formula	symmetry	case	expt.	theory	result
SbNi3F12	Im-3m	-	-	PBE+U	unit-cell parameter a 7.856 angstrom
BaZrTi2O7	Imma, No. 74	-	-	r2SCAN meta-GGA	unit-cell parameter a 6.930 angstrom; cell length b 7.389 angstrom; cell length c 10.61 angstrom; calculated density 5.333 g cm⁻³; mean nearest-neighbor separation 2.018 angstrom
Cu3VSe2S2	Cmm2	-	-	r2SCAN meta-GGA	unit-cell parameter a 7.618 angstrom; cell length b 7.889 angstrom; cell length c 5.476 angstrom; calculated density 4.679 g cm⁻³; mean nearest-neighbor separation 2.267 angstrom; minimum distance from Se to its nearest neighbors 2.342 angstrom
FeCoNi	Imm2	+1.5% uniaxial strain along [010]	-	DFT-LDA	unit-cell parameter a 2.382 angstrom; cell length b 3.533 angstrom; cell length c 7.278 angstrom; calculated density 9.405 g cm⁻³; mean nearest-neighbor separation 2.382 angstrom; minimum distance from Co to its nearest neighbors 2.382 angstrom
VPtSe4	C2/m, No. 12	-	-	PBE+D3(BJ)	unit-cell parameter a 12.38 angstrom; cell length b 3.555 angstrom; cell length c 6.299 angstrom; calculated density 7.792 g cm⁻³; mean nearest-neighbor separation 2.509 angstrom; interaxial angle β in the conventional cell 120.2 deg
InGa3Al2As6	P3m1, No. 156	under biaxial strain of +0.5% in the (11-20) plane	-	r2SCAN meta-GGA	unit-cell parameter a 4.058 angstrom; cell length c 20.16 angstrom; calculated density 4.798 g cm⁻³; mean nearest-neighbor separation 2.480 angstrom; minimum distance from In to its nearest neighbors 2.568 angstrom; longest In bond length in the first coordination shell 2.647 angstrom
GaAlN2	P3m1	-	-	DFT (PBE)	unit-cell parameter a 3.166 angstrom; cell length c 15.52 angstrom; calculated density 4.612 g cm⁻³; mean nearest-neighbor separation 1.923 angstrom; minimum distance from Ga to its nearest neighbors 1.951 angstrom; longest Ga bond length in the first coordination shell 1.982 angstrom
wurtzite BAs	P63mc, No. 186	under biaxial strain of +1% in the (0001) plane	unstrained BAs (zincblende, F-43m): density 5.22 g/cm³ (300 K)	DFT (PBE)	unit-cell parameter a 3.423 angstrom; cell length c 5.601 angstrom; calculated density 5.009 g cm⁻³; mean nearest-neighbor separation 2.096 angstrom; minimum distance from B to its nearest neighbors 2.096 angstrom; longest B bond length in the first coordination shell 2.102 angstrom
WMoS3Se	P3m1, No. 156	under biaxial strain of -3% in the (0001) plane	-	PBE+D3(BJ)	unit-cell parameter a 3.085 angstrom; cell length c 12.40 angstrom; calculated density 7.386 g cm⁻³; mean nearest-neighbor separation 2.407 angstrom; minimum distance from W to its nearest neighbors 2.394 angstrom; longest W bond length in the first coordination shell 2.395 angstrom
TiWSe5	Pmn21, No. 31	at 2.5 GPa	-	DFT (PBE)	unit-cell parameter a 4.573 angstrom; cell length b 5.945 angstrom; cell length c 14.86 angstrom; calculated density 5.152 g cm⁻³; mean nearest-neighbor separation 2.328 angstrom
pyrochlore Cd2Os2O7	-	under uniaxial strain of -2% in the [111] direction	unstrained Cd2Os2O7 (pyrochlore, Fd-3m): a = 10.165 Å (single crystal, 295 K, single-crystal X-ray diffraction)	DFT (PBEsol)	unit-cell parameter a 10.16 angstrom; calculated density 9.092 g cm⁻³; mean nearest-neighbor separation 1.996 angstrom; minimum distance from Cd to its nearest neighbors 2.177 angstrom; longest Cd bond length in the first coordination shell 2.207 angstrom; mean transverse strain ε_trans 0.577 %
PtPd2NiSi4	Pm, No. 6	under uniaxial strain of +1% in the [100] direction	-	DFT (PBEsol)	unit-cell parameter a 5.502 angstrom; cell length b 3.466 angstrom; cell length c 5.885 angstrom; calculated density 8.566 g cm⁻³; mean nearest-neighbor separation 2.375 angstrom; minimum distance from Pd to its nearest neighbors 2.410 angstrom